Relaxed structures from a DFT study of interstitial Cu in MoO3 (Pnma)

They can include metastable forms and reference structures, such as a clean host or a free molecule. Learned potentials proposed many of the starting structures, and made any amorphous part.

A periodic cell (CuMo32O96, charge -1), relaxed in DD-RSH-CAM with forces of up to 0.19 eV/Å left:
129
Lattice="0 7.3568 -7.8071 0 -7.3568 -7.8071 -13.7642 0 0" pbc="T T T"
O -6.098 -0.916 -13.754
O -3.949 0.905 -13.759
O -1.16 -0.917 -13.737
O -7.82 0.913 -13.653
O -9.965 -0.917 -13.563
O -12.503 0.909 -13.593
Mo -5.568 0.886 -13.48
Mo -8.336 -0.932 -13.369
Mo -1.347 -0.925 -12.043
Mo -1.343 2.75 -12.034
O -2.964 2.739 -11.862
O -5.723 -2.671 -11.845
O -2.963 -0.934 -11.838
O -5.673 0.865 -11.761
O -0.826 -2.762 -11.738
O -12.843 -0.925 -11.691
O -8.138 -0.926 -11.681
O -0.836 0.908 -11.723
O -8.144 2.736 -11.671
O -12.84 2.75 -11.685
O -10.717 -2.761 -11.602
O -10.719 0.912 -11.579
Mo -12.331 -2.763 -11.384
Mo -12.334 0.912 -11.374
Mo -5.592 -2.739 -10.147
Mo -5.537 4.559 -10.068
O -6.098 -4.556 -9.867
O -3.968 -2.79 -9.879
O -3.907 4.574 -9.903
O -1.112 -4.601 -9.836
O -7.822 -2.761 -9.761
O -1.165 -0.934 -9.826
O -3.838 0.897 -9.792
O -1.174 2.752 -9.831
O -7.85 4.58 -9.767
O -9.934 -4.584 -9.661
O -12.506 -2.765 -9.689
O -6.081 -0.981 -9.714
O -9.922 -0.916 -9.662
O -12.525 0.912 -9.682
O -7.796 0.908 -9.741
O -9.936 2.727 -9.653
O -6.057 2.787 -9.744
O -12.524 4.591 -9.684
Mo -5.457 0.902 -9.613
Mo -8.308 -4.622 -9.455
Mo -8.297 -0.922 -9.434
Mo -8.309 2.745 -9.449
O -5.722 -6.404 -8.055
Mo -1.224 -4.601 -8.149
Mo -1.344 -0.925 -8.132
Mo -1.363 2.754 -8.137
Mo -1.343 6.428 -8.138
Cu -4.753 -4.674 -7.916
O -2.857 -4.573 -7.89
O -2.957 -0.977 -7.919
O -2.978 2.765 -7.933
O -5.723 4.613 -7.912
O -2.958 6.452 -7.94
O -0.796 -6.444 -7.83
O -12.836 -4.603 -7.784
O -8.131 -4.61 -7.762
O -5.714 -2.841 -7.795
O -0.781 -2.76 -7.83
O -12.83 -0.917 -7.788
O -5.664 0.923 -7.777
O -0.856 0.912 -7.828
O -8.134 2.748 -7.759
O -12.855 2.752 -7.794
O -0.846 4.594 -7.829
O -12.828 6.425 -7.789
O -8.161 6.435 -7.771
O -10.702 -6.445 -7.694
O -10.699 -2.756 -7.686
O -8.143 -0.927 -7.742
O -10.715 0.926 -7.677
O -10.715 4.575 -7.681
Mo -12.317 -6.461 -7.476
Mo -12.314 -2.745 -7.475
Mo -12.331 0.923 -7.478
Mo -12.331 4.583 -7.481
Mo -5.543 4.59 -6.209
Mo -5.541 -2.713 -6.064
O -3.916 4.606 -6.014
O -6.075 -4.627 -5.86
O -1.116 -4.606 -5.912
O -3.908 -2.735 -5.898
O -6.062 -0.955 -5.855
O -1.155 -0.933 -5.928
Mo -5.449 0.936 -5.871
O -3.823 0.928 -5.856
O -6.063 2.822 -5.875
O -1.172 2.755 -5.943
O -7.843 4.606 -5.883
O -9.954 -4.612 -5.76
O -12.504 -2.76 -5.785
O -7.844 -2.769 -5.849
O -9.95 -0.913 -5.751
O -12.528 0.919 -5.787
O -7.834 0.92 -5.833
O -9.941 2.755 -5.765
O -12.526 4.588 -5.789
Mo -8.328 -4.597 -5.554
Mo -8.315 2.754 -5.553
Mo -8.324 -0.91 -5.547
Mo -1.343 -0.93 -4.233
Mo -1.335 2.756 -4.249
O -5.755 -2.813 -3.98
O -2.956 -0.949 -4.024
O -2.945 2.789 -4.009
O -0.831 -2.766 -3.917
O -12.841 -0.926 -3.883
O -8.155 -0.94 -3.859
O -5.758 0.916 -3.909
O -0.84 0.917 -3.93
O -12.846 2.754 -3.889
O -8.155 2.785 -3.865
O -10.719 -2.774 -3.776
O -10.719 0.919 -3.785
Mo -12.335 -2.767 -3.569
Mo -12.335 0.914 -3.576
Mo -5.486 0.856 -2.083
O -3.844 0.871 -2.12
O -6.081 -0.983 -2.015
O -1.151 -0.92 -2.022
O -7.883 0.905 -1.976
O -9.958 -0.947 -1.858
O -12.517 0.917 -1.883
Mo -8.331 -0.929 -1.654

A periodic cell (CuMo32O96, charge +3), relaxed in HSE06 with forces of up to 0.19 eV/Å left:
129
Lattice="0 7.3568 -7.8071 0 -7.3568 -7.8071 -13.7642 0 0" pbc="T T T"
O -3.962 0.93 -13.753
O -6.039 -0.895 -13.718
O -1.154 -0.899 -13.726
O -12.496 0.928 -13.589
O -7.821 0.924 -13.615
O -10.03 -0.925 -13.522
Mo -8.397 -0.942 -13.364
Mo -5.641 0.924 -13.442
Mo -1.374 -0.909 -12.025
Mo -1.373 2.765 -12.025
O -5.71 -2.746 -11.795
O -3.02 -0.899 -11.844
O -3.02 2.754 -11.845
O -0.867 -2.757 -11.726
O -12.84 -0.912 -11.691
O -8.152 -0.931 -11.656
O -5.719 0.929 -11.709
O -0.863 0.928 -11.7
O -12.838 2.768 -11.692
O -8.149 2.78 -11.656
O -10.681 -2.746 -11.574
O -10.681 0.926 -11.564
Mo -12.32 -2.748 -11.384
Mo -12.322 0.928 -11.376
Mo -5.51 -2.766 -10.089
Mo -5.508 4.609 -10.089
O -3.881 -2.838 -9.887
O -3.879 4.68 -9.889
O -6.07 -4.608 -9.756
O -1.132 -4.584 -9.828
O -7.827 -2.741 -9.76
O -5.953 -0.886 -9.795
O -1.185 -0.925 -9.826
O -7.826 0.924 -9.769
O -3.828 0.923 -9.841
O -5.955 2.734 -9.789
O -1.186 2.781 -9.825
O -7.825 4.591 -9.76
O -12.514 -2.756 -9.673
O -12.522 0.929 -9.669
Mo -5.457 0.922 -9.726
O -12.516 4.612 -9.672
O -10.013 -4.585 -9.647
O -10.02 -0.904 -9.607
O -10.018 2.757 -9.611
Mo -8.383 -4.561 -9.455
Mo -8.386 -0.901 -9.464
Mo -8.383 2.751 -9.463
Mo -1.238 -4.559 -8.133
Mo -1.397 -0.897 -8.125
Mo -1.4 2.753 -8.125
Mo -1.242 6.417 -8.133
O -3.043 -0.914 -7.955
O -3.046 2.764 -7.956
Cu -3.798 -6.422 -7.867
O -2.925 -4.7 -7.89
O -5.724 -2.735 -7.899
O -5.699 0.922 -7.868
O -5.721 4.588 -7.898
O -2.929 6.563 -7.892
O -5.839 -6.435 -7.814
O -0.785 -6.428 -7.832
O -12.844 -4.58 -7.792
O -0.861 -2.753 -7.812
O -12.829 -0.907 -7.803
O -8.129 -0.901 -7.757
O -0.897 0.928 -7.825
O -8.131 2.75 -7.756
O -12.834 2.764 -7.802
O -0.869 4.61 -7.811
O -12.846 6.436 -7.793
O -10.657 -6.43 -7.68
O -8.181 -4.6 -7.746
O -10.643 -2.741 -7.664
O -10.657 0.932 -7.654
O -10.645 4.592 -7.661
O -8.175 6.448 -7.745
Mo -12.297 -6.429 -7.482
Mo -12.284 -2.72 -7.489
Mo -12.299 0.929 -7.492
Mo -12.285 4.576 -7.489
Mo -5.516 -2.748 -6.193
Mo -5.512 4.596 -6.192
Mo -5.478 0.924 -6.076
O -3.883 -2.788 -6.01
O -1.198 -0.917 -5.959
O -3.846 0.924 -5.957
O -1.2 2.773 -5.96
O -3.879 4.634 -6.01
O -6.045 -4.612 -5.917
O -1.151 -4.6 -5.918
O -7.824 -2.746 -5.869
O -5.976 -0.891 -5.863
O -7.811 0.924 -5.855
O -5.975 2.739 -5.866
O -7.823 4.595 -5.869
O -12.504 -2.743 -5.787
O -12.527 0.928 -5.79
O -12.508 4.601 -5.788
O -10.03 -4.581 -5.711
O -10.006 -0.908 -5.718
O -10.005 2.761 -5.713
Mo -8.397 -4.565 -5.556
Mo -8.372 -0.906 -5.558
Mo -8.371 2.756 -5.558
Mo -1.358 -0.911 -4.249
Mo -1.359 2.766 -4.25
O -5.71 -2.766 -3.987
O -2.995 -0.88 -4.01
O -5.702 0.925 -4.012
O -2.996 2.735 -4.01
O -0.867 -2.744 -3.917
O -12.845 -0.913 -3.897
O -0.849 0.928 -3.927
O -12.843 2.769 -3.898
O -10.68 -2.752 -3.765
O -8.137 -0.913 -3.848
O -10.675 0.925 -3.785
O -8.132 2.761 -3.849
Mo -12.32 -2.752 -3.576
Mo -12.315 0.928 -3.588
Mo -5.694 0.923 -2.308
O -6.063 -0.9 -1.952
O -1.133 -0.916 -2.02
O -7.798 0.924 -1.962
O -4.015 0.933 -1.955
O -12.501 0.929 -1.878
O -10.013 -0.923 -1.832
Mo -8.382 -0.947 -1.647

A periodic cell (CuMo32O96, charge +3, net moment 2 μB), relaxed in HSE06 with forces of up to 0.24 eV/Å left:
129
Lattice="0 7.3568 -7.8071 0 -7.3568 -7.8071 -13.7642 0 0" pbc="T T T"
O -3.982 0.928 -13.764
O -6.042 -0.895 -13.714
O -1.155 -0.899 -13.722
O -12.502 0.926 -13.587
O -7.799 0.927 -13.625
O -10.022 -0.924 -13.526
Mo -8.389 -0.945 -13.369
Mo -5.658 0.927 -13.424
Mo -1.38 -0.91 -12.023
Mo -1.38 2.763 -12.022
O -5.701 -2.748 -11.795
O -3.028 -0.896 -11.845
O -3.029 2.748 -11.845
O -0.878 -2.758 -11.722
O -12.847 -0.914 -11.69
O -8.142 -0.925 -11.662
O -5.714 0.928 -11.701
O -0.871 0.926 -11.693
O -12.846 2.766 -11.69
O -8.141 2.779 -11.662
O -10.688 -2.748 -11.573
O -10.689 0.925 -11.567
Mo -12.328 -2.751 -11.382
Mo -12.329 0.926 -11.376
Mo -5.498 -2.763 -10.089
Mo -5.498 4.615 -10.089
O -3.869 -2.832 -9.892
O -3.869 4.683 -9.891
O -6.061 -4.605 -9.76
O -1.14 -4.589 -9.831
O -7.821 -2.738 -9.762
O -5.948 -0.884 -9.793
O -1.194 -0.929 -9.822
O -7.806 0.927 -9.768
O -3.82 0.927 -9.843
O -5.949 2.738 -9.792
O -1.194 2.78 -9.822
O -7.821 4.592 -9.762
O -12.523 -2.758 -9.672
O -12.528 0.926 -9.668
Mo -5.45 0.926 -9.722
O -12.523 4.61 -9.672
O -10.005 -4.583 -9.644
O -10.006 -0.898 -9.611
O -10.005 2.752 -9.613
Mo -8.375 -4.557 -9.457
Mo -8.373 -0.899 -9.462
Mo -8.372 2.752 -9.463
Mo -1.244 -4.568 -8.134
Mo -1.404 -0.902 -8.121
Mo -1.404 2.753 -8.121
Mo -1.245 6.419 -8.134
O -3.05 -0.916 -7.95
Cu -3.893 -6.428 -7.865
O -2.922 -4.716 -7.885
O -5.71 -2.73 -7.899
O -5.688 0.927 -7.871
O -3.05 2.768 -7.95
O -5.71 4.585 -7.899
O -2.923 6.568 -7.885
O -5.789 -6.431 -7.823
O -0.783 -6.431 -7.83
O -12.846 -4.582 -7.791
O -0.867 -2.757 -7.811
O -12.839 -0.909 -7.801
O -8.121 -0.897 -7.756
O -0.904 0.926 -7.823
O -12.839 2.761 -7.801
O -8.121 2.751 -7.756
O -0.867 4.609 -7.811
O -12.846 6.434 -7.791
O -10.66 -6.43 -7.68
O -8.166 -4.598 -7.747
O -10.652 -2.738 -7.665
O -10.666 0.927 -7.654
O -10.652 4.59 -7.665
O -8.164 6.452 -7.747
Mo -12.301 -6.431 -7.481
Mo -12.293 -2.722 -7.488
Mo -12.308 0.926 -7.491
Mo -12.293 4.574 -7.488
Mo -5.504 -2.746 -6.192
Mo -5.504 4.6 -6.192
Mo -5.467 0.927 -6.082
O -3.872 -2.792 -6.012
O -1.208 -0.919 -5.954
O -3.836 0.926 -5.958
O -1.207 2.771 -5.954
O -3.872 4.646 -6.012
O -6.043 -4.608 -5.909
O -1.155 -4.605 -5.914
O -7.82 -2.74 -5.87
O -5.968 -0.887 -5.867
O -7.803 0.927 -5.856
O -5.967 2.741 -5.868
O -7.82 4.594 -5.87
O -12.512 -2.746 -5.786
O -12.534 0.926 -5.788
O -12.512 4.597 -5.786
O -10.022 -4.58 -5.717
O -9.996 -0.903 -5.717
O -9.996 2.757 -5.715
Mo -8.39 -4.557 -5.562
Mo -8.364 -0.902 -5.556
Mo -8.364 2.756 -5.556
Mo -1.37 -0.912 -4.245
Mo -1.37 2.765 -4.245
O -5.701 -2.756 -3.988
O -3.008 -0.879 -4.011
O -5.698 0.928 -4.024
O -3.008 2.731 -4.012
O -0.878 -2.746 -3.915
O -12.851 -0.915 -3.897
O -0.857 0.926 -3.925
O -12.85 2.767 -3.897
O -10.688 -2.755 -3.766
O -8.129 -0.908 -3.845
O -10.685 0.925 -3.784
O -8.128 2.762 -3.845
Mo -12.328 -2.754 -3.575
Mo -12.324 0.926 -3.586
Mo -5.696 0.926 -2.324
O -6.06 -0.898 -1.955
O -1.141 -0.915 -2.023
O -7.788 0.927 -1.962
O -4.022 0.927 -1.955
O -12.509 0.926 -1.876
O -10.006 -0.922 -1.835
Mo -8.375 -0.947 -1.65

A periodic cell (CuMo32O96, charge -1), relaxed in HSE06 with forces of up to 0.24 eV/Å left:
129
Lattice="0 7.3568 -7.8071 0 -7.3568 -7.8071 -13.7642 0 0" pbc="T T T"
O -6.077 -0.925 -13.753
O -1.184 -0.92 -13.73
O -7.835 0.91 -13.661
O -3.883 0.888 -13.734
O -9.989 -0.92 -13.566
O -12.503 0.909 -13.594
Mo -5.525 0.885 -13.509
Mo -8.343 -0.933 -13.38
Mo -1.386 -0.926 -12.018
Mo -1.382 2.75 -12.012
O -5.697 -2.686 -11.821
O -3.021 -0.932 -11.826
O -3.021 2.733 -11.849
O -0.857 -2.763 -11.718
O -12.832 -0.925 -11.705
O -8.139 -0.931 -11.672
O -5.663 0.851 -11.742
O -0.863 0.908 -11.705
O -8.148 2.743 -11.663
O -12.829 2.751 -11.7
O -10.68 -2.761 -11.602
O -10.68 0.912 -11.582
Mo -12.314 -2.763 -11.402
Mo -12.316 0.912 -11.394
Mo -5.537 -2.745 -10.086
Mo -5.482 4.573 -10.001
O -6.081 -4.577 -9.895
O -3.89 -2.774 -9.88
O -3.835 4.581 -9.886
O -1.128 -4.599 -9.833
O -7.834 -2.756 -9.774
O -1.184 -0.933 -9.82
O -7.815 0.906 -9.755
O -3.823 0.897 -9.8
O -6.023 2.742 -9.803
O -1.192 2.752 -9.825
O -7.849 4.579 -9.776
O -9.973 -4.584 -9.662
O -12.507 -2.765 -9.689
O -9.976 -0.917 -9.66
O -6.051 -0.947 -9.735
O -12.524 0.913 -9.684
O -9.977 2.733 -9.652
O -12.525 4.59 -9.685
Mo -5.462 0.908 -9.638
Mo -8.327 -4.614 -9.477
Mo -8.331 -0.926 -9.463
Mo -8.332 2.75 -9.475
Mo -1.25 -4.599 -8.126
Mo -1.383 -0.924 -8.108
Mo -1.401 2.754 -8.114
Mo -1.386 6.43 -8.114
O -5.687 -6.388 -7.986
Cu -4.764 -4.682 -7.889
O -2.907 -4.564 -7.886
O -3.016 -0.968 -7.913
O -3.036 2.756 -7.928
O -5.688 4.591 -7.919
O -3.021 6.457 -7.934
O -0.824 -6.449 -7.81
O -12.831 -4.603 -7.797
O -8.127 -4.61 -7.768
O -5.677 -2.866 -7.808
O -0.806 -2.754 -7.808
O -12.814 -0.915 -7.802
O -8.147 -0.929 -7.753
O -5.646 0.932 -7.813
O -0.882 0.913 -7.809
O -8.128 2.748 -7.767
O -12.844 2.753 -7.808
O -0.879 4.594 -7.81
O -12.816 6.424 -7.803
O -8.151 6.437 -7.775
O -10.666 -6.444 -7.697
O -10.662 -2.757 -7.688
O -10.676 0.927 -7.679
O -10.677 4.575 -7.683
Mo -12.3 -6.461 -7.496
Mo -12.298 -2.744 -7.493
Mo -12.312 0.923 -7.496
Mo -12.313 4.584 -7.498
Mo -5.496 4.588 -6.161
Mo -5.491 -2.725 -5.997
O -3.852 4.597 -5.997
O -1.137 -4.606 -5.907
O -7.853 -2.762 -5.861
O -3.841 -2.726 -5.883
O -6.029 -0.929 -5.901
O -1.173 -0.93 -5.921
O -7.845 0.918 -5.865
Mo -5.447 0.928 -5.856
O -3.802 0.923 -5.896
O -6.029 2.791 -5.895
O -1.19 2.756 -5.935
O -7.853 4.595 -5.893
O -9.979 -4.61 -5.763
O -6.063 -4.624 -5.825
O -12.504 -2.76 -5.785
O -12.526 0.919 -5.786
O -9.987 2.75 -5.765
O -12.526 4.588 -5.789
O -9.993 -0.915 -5.749
Mo -8.334 -4.599 -5.566
Mo -8.348 -0.916 -5.573
Mo -8.342 2.754 -5.579
Mo -1.382 -0.928 -4.208
Mo -1.377 2.756 -4.223
O -5.714 -2.77 -3.972
O -3.015 -0.938 -4.019
O -5.71 0.908 -3.965
O -3.008 2.781 -4.008
O -0.863 -2.765 -3.898
O -12.83 -0.925 -3.896
O -8.146 -0.931 -3.867
O -0.87 0.918 -3.91
O -12.833 2.754 -3.903
O -8.155 2.772 -3.874
O -10.682 -2.774 -3.777
O -10.68 0.918 -3.784
Mo -12.318 -2.767 -3.587
Mo -12.316 0.914 -3.594
Mo -5.467 0.868 -2.064
O -3.814 0.873 -2.12
O -6.054 -0.949 -2.025
O -1.174 -0.92 -2.016
O -7.88 0.908 -1.986
O -9.988 -0.946 -1.86
O -12.517 0.917 -1.882
Mo -8.343 -0.93 -1.674

A periodic cell (CuMo32O96, charge +3), relaxed in DD-RSH-CAM with forces of up to 0.17 eV/Å left:
129
Lattice="0 7.3568 -7.8071 0 -7.3568 -7.8071 -13.7642 0 0" pbc="T T T"
O -4.002 1.079 -13.867
O -1.127 -0.89 -13.733
O -6.066 -0.929 -13.604
O -12.475 0.929 -13.591
O -7.806 0.909 -13.642
Mo -5.72 0.904 -13.627
O -9.998 -0.935 -13.531
Mo -8.386 -0.964 -13.338
Mo -1.334 -0.905 -12.05
Mo -1.326 2.768 -12.045
O -2.964 -0.877 -11.865
O -2.958 2.742 -11.889
O -5.717 -2.792 -11.776
O -5.7 0.923 -11.8
O -0.844 -2.752 -11.742
O -12.848 -0.913 -11.679
O -0.822 0.928 -11.716
O -12.84 2.773 -11.668
O -8.155 2.754 -11.652
O -10.719 -2.748 -11.577
O -8.176 -0.925 -11.649
O -10.719 0.919 -11.559
Mo -12.339 -2.747 -11.366
Mo -12.34 0.929 -11.354
Mo -5.554 -2.782 -10.086
Mo -5.531 4.585 -10.092
O -3.946 -2.878 -9.851
Mo -5.493 0.907 -9.947
O -3.878 0.913 -9.894
O -3.92 4.651 -9.879
O -6.148 -4.607 -9.769
O -1.091 -4.582 -9.828
O -5.988 -0.897 -9.809
O -1.167 -0.923 -9.826
O -7.804 0.916 -9.764
O -5.99 2.719 -9.786
O -1.187 2.785 -9.832
O -9.969 -4.601 -9.652
O -12.512 -2.749 -9.67
O -7.842 -2.733 -9.741
O -12.526 0.927 -9.666
O -12.522 4.619 -9.668
O -7.81 4.574 -9.743
O -9.985 -0.88 -9.589
O -9.967 2.742 -9.609
Mo -8.359 -4.548 -9.424
Mo -8.37 -0.893 -9.428
Mo -8.353 2.733 -9.432
Mo -1.127 -4.56 -8.157
Mo -1.364 -0.883 -8.143
Mo -1.381 2.774 -8.147
Mo -1.244 6.452 -8.146
O -2.989 -0.921 -7.964
O -3.006 2.763 -7.96
O -0.698 -6.424 -7.853
O -2.791 -4.821 -7.858
O -5.775 -2.765 -7.881
O -5.702 0.899 -7.945
O -5.742 4.625 -7.879
O -2.884 6.698 -7.898
Cu -3.987 -6.196 -7.845
O -12.832 -4.577 -7.787
O -0.825 -2.759 -7.832
O -12.841 -0.9 -7.783
O -0.877 0.934 -7.843
O -12.87 2.772 -7.797
O -0.877 4.628 -7.831
O -12.837 6.43 -7.778
O -5.721 -6.56 -7.729
O -10.673 -6.441 -7.688
O -8.188 -4.592 -7.732
O -10.669 -2.723 -7.663
O -8.132 -0.897 -7.741
O -10.712 0.954 -7.654
O -8.132 2.735 -7.744
O -10.695 4.568 -7.654
O -8.141 6.419 -7.732
Mo -12.294 -6.45 -7.465
Mo -12.29 -2.704 -7.472
Mo -12.334 0.943 -7.474
Mo -12.317 4.577 -7.468
Mo -5.569 -2.749 -6.191
Mo -5.541 0.912 -6.224
Mo -5.541 4.576 -6.189
O -3.952 -2.814 -6.02
O -1.196 -0.921 -5.957
O -3.934 0.91 -5.994
O -1.191 2.776 -5.969
O -3.926 4.628 -6.007
O -6.123 -4.609 -5.874
O -1.076 -4.589 -5.912
O -6.028 -0.906 -5.872
O -6.017 2.735 -5.901
O -12.496 -2.74 -5.791
O -7.848 -2.742 -5.83
O -12.539 0.941 -5.789
O -7.775 0.918 -5.833
O -12.522 4.594 -5.784
O -7.831 4.58 -5.836
O -10 -4.593 -5.707
O -9.962 -0.878 -5.715
O -9.957 2.733 -5.706
Mo -8.384 -4.563 -5.531
Mo -8.35 -0.901 -5.518
Mo -8.344 2.743 -5.522
Mo -1.329 -0.907 -4.262
Mo -1.319 2.767 -4.277
O -5.717 -2.783 -3.972
O -2.944 -0.867 -3.996
O -5.657 0.936 -3.973
O -2.932 2.728 -4.006
O -0.84 -2.738 -3.924
O -12.857 -0.91 -3.886
O -0.816 0.932 -3.946
O -12.854 2.772 -3.879
O -10.719 -2.741 -3.758
O -8.146 -0.901 -3.823
O -10.715 0.918 -3.792
O -8.132 2.737 -3.83
Mo -12.34 -2.747 -3.552
Mo -12.334 0.927 -3.571
Mo -5.764 0.91 -2.316
O -6.073 -0.911 -2.012
O -1.126 -0.9 -2.016
O -12.491 0.926 -1.879
O -7.757 0.912 -1.911
O -9.96 -0.937 -1.804
O -4.102 1.076 -1.803
Mo -8.348 -0.973 -1.615

A periodic cell (CuMo32O96, charge +3), relaxed in DD-RSH-CAM with forces of up to 0.17 eV/Å left:
129
Lattice="0 7.3568 -7.8071 0 -7.3568 -7.8071 -13.7642 0 0" pbc="T T T"
O -6.057 -0.887 -13.712
O -1.14 -0.9 -13.727
O -4.004 0.931 -13.748
O -12.499 0.929 -13.59
O -7.816 0.922 -13.602
O -9.991 -0.925 -13.52
Mo -5.657 0.923 -13.426
Mo -8.377 -0.941 -13.346
Mo -1.339 -0.909 -12.043
Mo -1.338 2.767 -12.043
O -5.725 -2.746 -11.789
O -2.965 -0.898 -11.842
O -2.965 2.755 -11.846
O -0.839 -2.755 -11.74
O -12.855 -0.911 -11.676
O -8.151 -0.937 -11.654
O -5.738 0.928 -11.705
O -0.835 0.929 -11.718
O -12.852 2.77 -11.677
O -8.146 2.782 -11.655
O -10.724 -2.746 -11.577
O -10.725 0.926 -11.565
Mo -12.344 -2.748 -11.366
Mo -12.346 0.929 -11.358
Mo -5.547 -2.768 -10.101
Mo -5.543 4.608 -10.101
O -3.936 -2.842 -9.883
O -3.933 4.68 -9.885
O -6.095 -4.612 -9.78
O -1.118 -4.58 -9.826
O -5.978 -0.882 -9.798
O -1.17 -0.922 -9.826
O -7.817 0.923 -9.756
O -3.876 0.921 -9.838
O -5.979 2.73 -9.79
O -1.171 2.782 -9.826
O -9.967 -4.586 -9.65
O -12.519 -2.754 -9.673
O -7.812 -2.74 -9.747
O -12.528 0.931 -9.668
Mo -5.489 0.921 -9.744
O -12.521 4.613 -9.671
O -7.809 4.588 -9.747
O -9.983 -0.907 -9.607
O -9.979 2.759 -9.611
Mo -8.356 -4.562 -9.438
Mo -8.368 -0.901 -9.449
Mo -8.364 2.749 -9.448
Mo -1.209 -4.555 -8.151
Mo -1.215 6.416 -8.15
Mo -1.364 -0.894 -8.143
Mo -1.368 2.754 -8.143
O -2.991 -0.915 -7.955
O -2.995 2.764 -7.958
Cu -3.775 -6.419 -7.871
O -2.875 -4.708 -7.892
O -5.742 -2.742 -7.893
O -5.717 0.919 -7.879
O -5.738 4.593 -7.89
O -2.88 6.577 -7.895
O -5.846 -6.44 -7.798
O -0.761 -6.427 -7.849
O -12.856 -4.578 -7.78
O -0.835 -2.752 -7.827
O -12.846 -0.904 -7.791
O -8.127 -0.905 -7.759
O -0.872 0.929 -7.837
O -12.852 2.766 -7.79
O -8.128 2.751 -7.758
O -0.848 4.612 -7.825
O -12.86 6.436 -7.782
O -10.7 -6.429 -7.683
O -8.174 -4.601 -7.746
O -10.688 -2.741 -7.666
O -10.702 0.936 -7.656
O -10.689 4.593 -7.662
O -8.165 6.446 -7.744
Mo -12.321 -6.428 -7.466
Mo -12.309 -2.716 -7.472
Mo -12.324 0.931 -7.477
Mo -12.311 4.575 -7.473
Mo -5.551 -2.749 -6.204
Mo -5.547 4.593 -6.202
Mo -5.515 0.922 -6.108
O -3.938 -2.792 -6.006
O -1.182 -0.917 -5.963
O -3.903 0.922 -5.964
O -1.187 2.775 -5.963
O -3.933 4.632 -6.006
O -6.065 -4.622 -5.912
O -1.136 -4.596 -5.919
O -7.808 -2.749 -5.856
O -6.002 -0.893 -5.876
O -6.001 2.737 -5.881
O -7.806 4.596 -5.856
O -12.51 -2.74 -5.788
O -12.533 0.93 -5.792
O -7.799 0.923 -5.847
O -12.515 4.603 -5.789
O -9.99 -4.583 -5.71
O -9.964 -0.91 -5.72
O -9.963 2.762 -5.714
Mo -8.375 -4.569 -5.538
Mo -8.35 -0.906 -5.544
Mo -8.348 2.754 -5.544
Mo -1.322 -0.91 -4.271
Mo -1.323 2.768 -4.271
O -5.725 -2.769 -3.981
O -2.939 -0.881 -4.011
O -5.715 0.924 -4.023
O -2.939 2.737 -4.01
O -0.839 -2.743 -3.932
O -12.859 -0.912 -3.883
O -8.134 -0.915 -3.852
O -0.822 0.929 -3.944
O -12.858 2.771 -3.885
O -8.126 2.759 -3.853
O -10.723 -2.75 -3.766
O -10.718 0.925 -3.789
Mo -12.344 -2.751 -3.557
Mo -12.337 0.929 -3.571
Mo -5.716 0.92 -2.338
O -6.086 -0.898 -1.974
O -1.118 -0.917 -2.017
O -7.785 0.922 -1.953
O -4.069 0.934 -1.955
O -12.506 0.931 -1.88
O -9.966 -0.923 -1.834
Mo -8.355 -0.947 -1.628
